Computed values

cubic SrBi3Te4 (space group Pm-3m, cubic) was studied in r²SCAN+rVV10, where its average volume per atom equals 34.2 A^3/atom.

monoclinic CsNa2Hf6N9 (space group C2/m, monoclinic) was studied in r2SCAN, where its average volume per atom equals 13.9 A^3/atom.

ThPaSe4 (space group P2/m) was studied in r²SCAN+D4, where its average volume per atom equals 33.1 A^3/atom.

Within r2SCAN, trigonal Ti3CO (space group P3112, trigonal) is found to have an average volume per atom of 11.6 A^3/atom.

Within r2SCAN, monoclinic Ba2Ni2GeP (space group C2/m, monoclinic) is found to have an average volume per atom of 23.8 A^3/atom.

Within r²SCAN+rVV10, orthorhombic (NO2)SbF6 (space group Cmmm, orthorhombic) is found to have an average volume per atom of 12.9 A^3/atom.

rhombohedral Hf7Ir2N6 (space group R-3m, rhombohedral) was studied in r2SCAN, where its average volume per atom equals 12.8 A^3/atom.

Within HSE06, layered LiCrO2 (space group R-3m, rhombohedral) is found to have an average volume per atom of 8.7 A^3/atom. When it is measured, the volume is 8.76 Å³/atom (diffraction).

Within r2SCAN, tetragonal Zr3MnPd12 (space group P4/mmm, tetragonal) is found to have an average volume per atom of 15.7 A^3/atom.

Pt2Ag3 (space group R-3m) was studied in r2SCAN, where its average volume per atom equals 16.2 A^3/atom.

tetragonal Mg2Ni2Zn (space group I4/mmm, tetragonal) was studied in r2SCAN, where its average volume per atom equals 14.4 A^3/atom.

hexagonal TaMoC2 (space group P63/mmc, hexagonal) was studied in PBEsol, where its average volume per atom equals 10.5 A^3/atom.

Within r²SCAN+rVV10, tetragonal LiIn3As2Te2 (space group P-4m2, tetragonal) is found to have an average volume per atom of 30.2 A^3/atom.

cubic TaCoZn2 (space group F-43m, cubic) was studied in r2SCAN, where its average volume per atom equals 13.5 A^3/atom.

Cu2InAlSe3S (space group P1) was studied in r²SCAN+rVV10, where its average volume per atom equals 21.9 A^3/atom.

Within r²SCAN+rVV10, triclinic Si16S31 (space group P1, triclinic) is found to have an average volume per atom of 21.9 A^3/atom.